Calculated properties

Measurements on Ta2O5 (phase not stated) find a formation enthalpy of -2060 kJ/mol, or -3.05 eV/atom. When Ta2O5 [Cmmm] (started as P2/m) is calculated with DFT-PBEsol, the ΔH_f is -2.9 eV per atom. Measurements on LaH2 (Fm-3m) find a formation enthalpy of -201.3 kJ/mol (cubic, 298 K). When fluorite-type LaH2 [Fm-3m] is calculated with MACE-MPA-0 (machine-learned potential), the ΔH_f is -0.7 eV per atom. When CaNi12B6 [R-3m] is calculated with DFT-PBE, the ΔH_f is -0.4 eV per atom. When InAl3O6 [R3] is calculated with DFT (r2SCAN), the ΔH_f is -2.9 eV per atom. We ran DFT-PBEsol on Co3NiIn2 [Amm2] and found that its ΔH_f is 0.1 eV per atom. When LiAuS [Fddd] is calculated with DFT (r2SCAN), the ΔH_f is -0.8 eV per atom. Experiment gives PtGe (Pnma) a formation enthalpy of -90.79 kJ/mol, or -0.4705 eV/atom (direct synthesis calorimetry). We ran MS2 on PtGe [F-43m] (remark: doubtful: it includes the strain energy of another functional's geometry) and found that its ΔH_f is -0.1 eV per atom. When TiMoCN [P3m1] is calculated with PET-MAD-S 1.6 (machine-learned potential), the ΔH_f is -0.9 eV per atom. When TiC2O6 [C222] is calculated with SevenNet-l3i5 (machine-learned potential), the ΔH_f is -1.5 eV per atom. We ran PW91 on Sn2ZrTiO6 [P4/mmm] (remark: doubtful: it includes the strain energy of another functional's geometry) and found that its ΔH_f is -2.3 eV per atom. As measured, RbCl (Fm-3m) has a formation enthalpy of -2.256 eV/atom (298 K). When rock-salt RbCl [Fm-3m] is calculated with DFT-PBE, the ΔH_f is -2.0 eV per atom. When Ta2Ru2RhCo3 [C2/m] is calculated with MACE-MPA-0 (machine-learned potential), the ΔH_f is -0.2 eV per atom. We ran AM05 on TaV2N3 [P-6m2] (remark: doubtful: it includes the strain energy of another functional's geometry) and found that its ΔH_f is -1.4 eV per atom. When RbMnPbF7 [Cmcm] is calculated with PBE+U, the ΔH_f is -2.7 eV per atom. When ZrTa2Ge2Si4 [C2] is calculated with DFT (r2SCAN) (remark: doubtful: it includes the strain energy of another functional's geometry), the ΔH_f is -0.4 eV per atom. We ran DFT-PBEsol on SrZnH2F2 [Cmmm] and found that its ΔH_f is -1.5 eV per atom. We ran r²SCAN+rVV10 on SnMo2Te6 [P-3m1] (remark: doubtful: it includes the strain energy of another functional's geometry) and found that its ΔH_f is 0.0 eV per atom. When LaGdCr2O6 [P4/mmm] is calculated with PBE+U, the ΔH_f is -3.0 eV per atom. When Pb2SnZrO6 [Fm-3m] is calculated with DFT-PBE, the ΔH_f is -1.9 eV per atom. When TaWCo6 [P-6m2] is calculated with MACE-MPA-0 (machine-learned potential), the ΔH_f is -0.1 eV per atom. We ran DFT-PBEsol on Ga3Al3P5As [P3m1] and found that its ΔH_f is -0.5 eV per atom. When LiSi2N3 [Cmc21] is calculated with revPBE (remark: doubtful: it includes the strain energy of another functional's geometry), the ΔH_f is -1.0 eV per atom. When ScInO3 [R-3] is calculated with DFT (r2SCAN), the ΔH_f is -2.8 eV per atom. We ran DFT-PBE on Mn2CoCuSb2 [R3m] and found that its ΔH_f is 0.0 eV per atom.